First-principles data

tetragonal yttrium dicarbide (space group No. 139), +3.6% shear strain between [100] and [001] by r²SCAN+D3(BJ)+SOC -> electronic density of states near the Fermi level (within about 0.2 eV) 0.243 states/eV per atom, ⟨v_F⟩ 9.585 10⁵ m/s, strain energy E_s 0.680 meV/atom, tangential stress 0.432 GPa
Mg5SSeTe3 (space group No. 160), +1.2% uniaxial strain along [1-100] by hybrid DFT (HSE06) -> lattice constant c 53.75 Å, ρ_calc 3.423 g/cm³, nearest-neighbor distance averaged over all atoms 2.624 Å, distance from sulfur to the closest atom in its first coordination shell 2.440 Å, maximum distance from S to its first-shell neighbors 2.618 Å, average lateral strain -0.382 %
SnCdBr6 (space group No. 143) by DFT (r2SCAN) -> average electron effective mass 0.51 m_0
CoTa2 (space group No. 140), -3% uniaxial strain along [110] by PET-OMAD-S (machine-learned potential) -> strain energy E_s 6.178 meV/atom, uniaxial stress (tension positive) -4.398 GPa
Zn6NiIrBa2 (space group No. 166), +2% uniaxial strain along [1-100] by BEEF-vdW -> electronic density of states near the Fermi level (within about 0.2 eV) 0.391 states/eV per atom
InScY2Sb4 (space group No. 119) by hybrid DFT (HSE06) -> calculated E_g 0.0 eV
NiPd2 (space group No. 164) by WC -> volume per atom 14 Å³ per atom
C5H4F2OS2 (space group No. 15), +0.5% biaxial strain in the (100) plane by HSE06+D3 -> volume per atom 13 Å³ per atom
NaLiNb2S4 (space group P-3m1) by DFT (PBEsol) -> ΔE_f -1.4 eV/atom
Sn2Li4Ba2SeS5Te2 (space group No. 8) by DFT (PBEsol) -> ρ_calc 4.194 g/cm³, nearest-neighbor distance averaged over all atoms 2.568 Å, unit-cell edge length a 10.25 Å, length of lattice vector b 9.578 Å, lattice constant c 8.344 Å, β (conventional cell) 90.65 deg
Ag4TeO5 (space group I4) by DFT (r2SCAN) (remark: doubtful) -> ΔE_f -0.5 eV/atom
PbNb5 (space group No. 65) by r²SCAN+SOC -> volume per atom 19 Å³ per atom
Hg7S2Te5 (space group No. 160), at 0.5 GPa by Stillinger-Weber (force field) -> volume per atom 31 Å³ per atom
RuMnHf4 (space group No. 59) by PET-OMat-S (machine-learned potential) -> volume per atom 18 Å³ per atom
Al4MgSr (space group No. 191) by PET-OMat-S (machine-learned potential) -> modulus of rigidity (Hill average) 19.84 GPa, modulus of elasticity (Hill average) 51.51 GPa, ν_VRH 0.298, longitudinal wave velocity of the polycrystalline aggregate 5.078 km s⁻¹, transverse wave speed c_T in a polycrystalline solid 2.724 km s⁻¹, Debye temperature derived from elastic moduli 319.6 K
Al6NiRhCo4 (space group No. 44), +1% uniaxial strain along [001] by hybrid DFT (HSE06) -> net magnetization 0.3 μB per atom
Ag3Fe2Ge (space group No. 194) by DFT (PBEsol) -> volume per atom 16 Å³ per atom
Co2B (dicobalt boride) (space group No. 70) by DFT (r2SCAN) -> electronic density of states near the Fermi level (within about 0.4 eV) 0.727 states/eV per atom, DOS spin polarization near E_F -58.18 %, largest local magnetic moment (spin contribution) 1.425 μ_B, energy relative to the I4/mcm phase -0.82 meV/atom; vs lab value: Co2B (I4/mcm): ordered moment = 0.81 μB (single crystal, for Co, magnetometry)
In4Ga3BN8 (space group No. 156) by DFT (r2SCAN) -> average electron effective mass 0.10 m_0
Zr3NbC2N2 (space group R-3m) by PET-MAD-S 1.6 (machine-learned potential) -> bulk modulus K 230 GPa
Al5Mn2Hf (space group No. 139) by r²SCAN-L -> net magnetization 0.0 μB per atom
ZnRb2GeSe4 (space group No. 132) by HSE03 -> calculated E_g 0.9 eV
ScCa3NSb2 (space group No. 71), +1% uniaxial strain along [010] by DFT (PBEsol) -> electronic density of states near the Fermi level (within about 0.2 eV) 0.040 states/eV per atom, strain energy E_s 0.862 meV/atom, uniaxial stress (tension positive) 1.220 GPa
KBrI6 (space group C2/m) by DFT (r2SCAN) -> directionally averaged hole effective mass (harmonic mean) 1.727 m_0